DFT results

Calculations on trigonal Ce2SnO6 (space group P-3m1, No. 164) with PET-OMat-S (machine-learned potential) yield a V/N of 13 Å3/atom.
With LDA, we obtain for CdAl2SnO6 (space group P-6m2) a V/N of 12 Å3/atom.
Measurements on Ga2AlN3 (alloy, P63mc) find a band gap of 4.09 eV (film, photoluminescence peak). Calculations on hexagonal Ga2AlN3 (space group P6_3mc, No. 186) (-3% isotropic strain within the (10-10) plane) with HSE06@PBE yield a calculated minimum vertical band gap of 4.061 eV.
With WC, we obtain for Sr2RuO2S2 (space group I4/mmm) a net magnetization of 0.3 μB per atom.
With rev-vdW-DF2, we obtain for trigonal platinum diselenide (PtSe2) (space group P-3m1, No. 164) (fixed SnSe2 cell) a C11 of 104.9 GPa, a C12 of 19.77 GPa, a C13 of -1.34 GPa, a C33 of -4.90 GPa and a C44 of 3.81 GPa.
With MACE-MPA-0 (machine-learned potential), we obtain for tetragonal CaCu2GeSe4 (space group I-4, No. 82) a V/N of 25 Å3/atom.
With SevenNet-l3i5 (machine-learned potential), we obtain for tetragonal Y2PtZn (space group P4/mmm, No. 123) (+1% isotropic strain within the (001) plane) (remark: without LO-TO splitting) a highest phonon wavenumber at q = 0 (without LO–TO splitting) of 175 cm-1.
With GGA-PBE, we obtain for BaMnS3 (space group P63/mmc) (no spin) a lattice parameter a of 6.648 Å, a c lattice constant of 5.572 Å, a theoretical density of 4.492 g/cm3 and a ⟨dNN⟩ of 2.505 Å.
Calculations on GeSi3O8 (space group P3) (+1.6% uniaxial strain along [0001], other dimensions held) with LDA yield a directionally averaged hole effective mass (harmonic mean) of 1.803 m0.
With GGA-PBEsol, we obtain for cubic Mg2AgCd (space group Fm-3m, No. 225) (under 8 GPa) a lattice parameter a of 6.492 Å, a theoretical density of 6.528 g/cm3 and a ⟨dNN⟩ of 2.811 Å.
With vdW-DF2, we obtain for 4H-gold (space group P6_3/mmc, No. 194) a near-Fermi-level density of states (DOS, window half-width ≈ 0.2 eV) of 0.291 states/eV per atom.
Calculations on Al2SbAs (space group P-4m2) with r²SCAN yield an E_form of -0.4 eV atom⁻¹.